compound, symmetry, case, method, remark, result, experiment
monoclinic TaS3, -, "P_S defect (site 6 of 9), substitution level 1/36", PBE+D3(BJ), -, substitutional energy 0.94 eV, -
ScGaO3, C2/m, -, MACE-MPA-0+D3(BJ) (machine-learned potential), without LO-TO splitting, highest-frequency Γ mode without LO–TO splitting 700 cm⁻¹, -
Ta2CrSi6, C222, "(001) surface, 19.4 Å film", GGA-PBE, doubtful, average DOS within approximately ±0.2 eV of the Fermi level 0.509 states/eV per atom, -
CdTiO3, R3c, -, r²SCAN, -, V/N 11.3 Å3/atom, CdTiO3 (Pna21): volume = 11.03 Å³/atom (diffraction)
BN, F-43m, "(110) face, 5.1-Å-thick slab", GGA-PBEsol, -, VBM depth below vacuum 6.52 eV, -
Ta, Im-3m, -, GGA-PBEsol, -, average DOS within approximately ±0.4 eV of the Fermi level 1.304 states/eV per atom, -
CdI2-type MgBr2, -, "Te_Br defect, biaxial ε∥ = -0.5% on (0001), doping level 1/18", r2SCAN+D3(BJ), doubtful: it includes the strain energy of another functional's geometry, substitutional energy 3.52 eV, -
In2AlP2Sb, Imm2, "(010) face, 4.2-Å-thick slab", GGA-PBE, -, VBM depth below vacuum 4.48 eV, -
In2AlAs2Sb, P3m1, "neutral V_Sb defect, relative to the pure elements, supercell of 24 atoms", GGA-PBEsol, doubtful, energy of formation 1.68 eV, -
ordered Mg0.25Cd0.25Zn0.5S, P3m1, "(11-20) face, 5.9-Å-thick slab", GGA-PBE, -, VBM depth below vacuum 6.21 eV, -
wurtzite InP, P63mc, -, GGA-PBE, -, E_f -0.24 eV/atom, InP (F-43m): formation enthalpy = -88.7 kJ/mol (298 K)
ordered Ta0.5Nb0.5C, P4/mmm, -, WC, -, calculated bandgap energy 0.00 eV, -
Ag3In2BiO6, C2/m, "(010) surface, 15.3 Å film", PBEsol0, -, calculated bandgap energy 3.23 eV, -
Al3In, I4/mmm, -, rev-vdW-DF2, -, average DOS within approximately ±0.4 eV of the Fermi level 0.434 states/eV per atom, -
InAlS3, R3c, -, GGA-PBEsol, -, c33 137.5 GPa; c44 34.22 GPa; maximum zone-centre phonon frequency ω_max of the modelled cell 366.2 cm⁻¹; Poisson's ratio (Voigt–Reuss–Hill average) 0.306; aggregate compressional wave velocity VP 5.854 km/s; aggregate shear-wave velocity VS 3.096 km/s, -
ordered InP0.6As0.4, Cm, "Sn_In defect (site 3 of 3), substitution level 1/15", r²SCAN, -, calculated widest DOS gap near the Fermi level EF 0.440 eV; calculated gap between the highest occupied and lowest unoccupied levels 0.000 eV, "InP0.6As0.4 (alloy, F-43m): band gap = 0.93 eV (film, 4 K, photoluminescence)"